Benchmark for C14H18O10S2 (P-1)

Volume
- calculated, r2SCAN+rVV10: 9.8 Å³/atom
- experiment: 10.56 Å³/atom (296 K, diffraction)